First-principles data

1. Mo4S3Se4Te (P3m1): optB88-vdW V/N 21.1 Å³ per atom
2. TaTi2C2Si (P-6m2), -0.8% uniaxial strain along [11-20]: SevenNet-0 (machine-learned potential) V/N 12.4 Å³ per atom
3. MoN4Nb2Ti (P3m1), +1% biaxial strain parallel to (11-20): DFT (PBEsol) V/N 10.3 Å³ per atom
4. Hf3N7Zr4 (C2/m), +3% biaxial strain parallel to (001): DFT (PBEsol) V/N 12.0 Å³ per atom
5. CdMgSe4Sn2 (Cmmm), +0.8% strain applied along the [001] axis: DFT (PBE) V/N 25.2 Å³ per atom
6. chromium niobate (Cmcm): PET-OMat-S+D3(BJ) (machine-learned potential) (remark: not the ground state) V/N 12.9 Å³ per atom
7. CdIn2 (Fm-3m): DFT (r2SCAN) V/N 26.9 Å³ per atom
8. LuNi4Si4Y (C2/m), -0.75% biaxial strain parallel to (001): DFT (PBE) V/N 14.7 Å³ per atom
9. Ga3Li (Pm-3m), -0.8% biaxial strain parallel to (111): PET-OMAD-S (machine-learned potential) V/N 15.8 Å³ per atom
10. AlHN2V (P-6m2), +2% biaxial strain parallel to (0001): DFT (PBEsol) V/N 9.1 Å³ per atom
11. Sr2Hg4CdIn (R-3m), -0.8% uniaxial strain along [1-100]: PET-MAD-S 1.6 (machine-learned potential) V/N 26.4 Å³ per atom
12. MoNbS8W2 (P-6m2): PBE+D3(BJ) V/N 17.6 Å³ per atom
13. InN4Sc3 (Pm-3m): CHGNet 0.3.0+D3(BJ) (machine-learned potential) V/N 11.4 Å³ per atom
14. In4AlPSb4 (P4mm), at 4 GPa: DFT (PBEsol) V/N 22.9 Å³ per atom
15. ClCs2PRb2 (R-3m): PET-OMat-S (machine-learned potential) V/N 48.7 Å³ per atom
16. α-calcium, under 8 GPa pressure: MEAM (force field) V/N 34.0 Å³ per atom [experiment: Ca (Fm-3m) at ambient pressure: volume = 43.63 Å³/atom (299 K, diffraction)]